Computed values

| Formula | Space group | System | Method | Remark | Result | measured |
|---|---|---|---|---|---|---|
| C2 Hf3 N5 Zr4 | I4mm, no. 107 | - | PET-MAD-S 1.6 (machine-learned potential) | without LO-TO splitting | ω_max(Γ) 559 1/cm | - |
| As1 Au3 Se3 | R3c, no. 161 | - | r2SCAN | - | hole effective mass mh* harmonically averaged over directions 1.086 m0 | - |
| hexagonal boron nitride | - | [1-100] axis strained uniaxially by +1.2% | HSE06@PBE | - | computed minimum direct energy gap 4.793 eV | BN (hexagonal (layered), P63/mmc): smallest direct gap 6.42 eV (film, 300 K, photocurrent excitation spectroscopy) |
| Ge1 Hf1 O4 | P-6m2, no. 187 | - | r2SCAN | - | length of lattice vector a 5.994 Å; length of lattice vector c 9.701 Å; theoretical density 3.468 g/cc; ⟨dNN⟩ 1.779 Å | - |
| wurtzite AlN | P63mc | +0.8% uniaxial strain along [0001] | r2SCAN | - | electron effective mass m* 0.31 m0 | - |
| magnesium aluminum boride (MgAl3B8) | Pmmm, no. 47 | - | optB88-vdW | doubtful | mean density of states in a window of roughly ±0.4 eV centred on EF 0.103 states/eV per atom | - |
| lead calcium niobium oxide (PbCaNb2O6) | P4/mmm, no. 123 | - | SevenNet-l3i5 (machine-learned potential) | - | ΔEf -2.3 eV per atom | - |
| tin platinum telluride (SnPtTe4) | P2/m, no. 10 | (010) plane strained biaxially by -1% | LDA | - | mean atomic volume 27 Å³ per atom | - |
| palladium platinum nickel silicide (PdPt2NiSi4) | Pm, no. 6 | P = 8 GPa | LDA | - | computed band gap 0.0 eV | - |
| Au5Sb | R32 | -0.8% biaxial strain in the (0001) plane | PBEsol | doubtful | length of lattice vector c 14.18 Å; strain perpendicular to the (0001) plane 1.161 % | - |
| Se1 Te1 V1 | - | free-standing 2D crystal | HSE03 | doubtful: the run may have ended in a false, metastable or unconverged electronic or spin state | total magnetic moment per atom 0.3 μ_B/atom | - |
| ordered Mg0.25Zn0.75O | Pm, no. 6 | (010) plane strained biaxially by -0.75% | r2SCAN | - | hole effective mass mh* harmonically averaged over directions 0.806 m0; strain energy Es 0.953 meV/atom; mean in-plane normal stress in the tension-positive convention -1.696 GPa | - |
| titanium niobium vanadium nitride (Ti3Nb2VN6) | Amm2, no. 38 | - | PBEsol | - | mean density of states in a window of roughly ±0.4 eV centred on EF 0.460 states/eV per atom | - |
| rhombohedral cesium germanium triiodide | - | (11-20) plane strained biaxially by +1% | optB86b-vdW | - | electron effective mass m* 0.23 m0 | - |
| intermetallic In2AlBi3 | P3m1, no. 156 | - | SevenNet-0 (machine-learned potential) | - | bulk modulus B0 31 GPa | - |
| hafnium vanadium carbide (Hf2VC3) | C2/m, no. 12 | [010] axis strained uniaxially by +2% | PBE | - | longest center-to-vertex distance in the V coordination polyhedron 2.224 Å; mean strain normal to the load axis -0.409 % | - |
| MnCu7As4 | Amm2 | - | PBEsol | - | total magnetic moment per atom 0.3 μ_B/atom | - |
| WZ indium arsenide | - | - | GFN1-xTB (tight binding) | - | bulk modulus B0 53 GPa | InAs (F-43m): bulk modulus 58 GPa (300 K) |
| Sr2TiIrS6 | I4/m | at 1.5 GPa | PET-OMat-S (machine-learned potential) | - | mean atomic volume 21 Å³ per atom | - |
| Hf2Ta2Mo5Cr3 | P63/mmc | - | PBE | - | largest on-site spin moment 0.000 μB | - |
| ordered Mg0.5Zn0.5Se | R3m, no. 160 | [0001] axis strained uniaxially by +1.5% | PET-OMAD-S+D3(BJ) (machine-learned potential) | - | strain energy Es 1.260 meV/atom; axial stress under uniaxial loading (tensile positive) 1.159 GPa | - |
| Ir5Ni3Ge4 | Pmm2 | - | r2SCAN | - | computed band gap 0.0 eV | - |
| MoSe2 | - | sheet, -1.2% uniaxial strain in its plane, at right angles to a shortest lattice vector | GFN1-xTB (tight binding) | - | computed band gap 1.4 eV | - |
| intermetallic MnCo | P4/mmm, no. 123 | - | PBEsol | - | mean atomic volume 10 Å³ per atom | - |